Computed values

AgCaLuS3 (space group C2/m), gap: HSE06, wavelength: 589, thickness: 500 by an independent-particle absorption spectrum (PBEsol, shifted to HSE06's gap) -> calculated energy of the absorption threshold above the fundamental gap 0.81 eV, refractive index at a wavelength of 589 nm 2.87, double refraction for 589 nm light 0.108
NiAs-type CoSb (space group P63/mmc) by the RPA on formation and cohesion (on PBE's orbitals) -> formation energy in the random phase approximation -0.17 eV atom⁻¹, cohesive energy in the random-phase approximation 3.60 eV atom⁻¹; vs experiment: formation enthalpy -41.8 kJ/mol (hexagonal, 298 K)
PdGeS (space group P213) by HSE06 -> calculated E_g^dir 1.09 eV
AsIn3Se3 (space group P3m1) by r2SCAN+rVV10 -> density ρ 5.62 g/cm3, cohesive energy per atom 3.29 eV atom⁻¹
BFO3Pb2 (space group P1) by r2SCAN -> density ρ 7.43 g/cm3, ΔE vs. competing phases 45 meV per atom
GeRuTe (space group P2_1/c) by r2SCAN -> E_form -0.26 eV atom⁻¹
rhombohedral perovskite AlLaO3 by an independent-particle absorption spectrum (r2SCAN, shifted to HSE06's gap) -> ε_∞ (IPA) 4.09, static birefringence Δn (IPA) 0.012, n(0) (IPA) 2.02, Δn at 589 nm (for hν < direct E_g) 0.012, index of refraction at λ = 589 nm (if hν is below the direct bandgap) 2.05, spread in the absorption edge across light polarizations 0.13 eV; vs experiment: electronic permittivity 4.51 (perovskite, single crystal, FTIR reflectivity with factorized TO-LO fit), refractive index 2 (single crystal, at 611 nm)
AgBi2Nd (space group P4/nmm) by r2SCAN+rVV10 -> E_form -0.63 eV atom⁻¹
CF2OTh2 (space group P-4m2) by HSE06 -> calculated E_g^dir 2.80 eV, density ρ 9.04 g/cm3, ΔE vs. competing phases -9 meV per atom
Ru3Sb2Zr2 (space group R3m) by r2SCAN -> cell volume per atom 18.4 A^3/atom
Au2BaO16S4 (space group C2/m) by r2SCAN+rVV10 -> cell volume per atom 15.5 A^3/atom
Cu4KP2 (space group Cmmm) by r2SCAN+rVV10 -> current spin polarization P (majority minus minority) 0.0 %, root mean square Fermi velocity 6.74 10⁵ m/s, minimum plasma frequency over all directions 3.38 eV, ρλ 14.4 10⁻¹⁶ Ω m², product of bulk resistivity and mean free path along the most favourable axis 11.6 10⁻¹⁶ Ω m², highest ρλ among the transport axes 25.9 10⁻¹⁶ Ω m²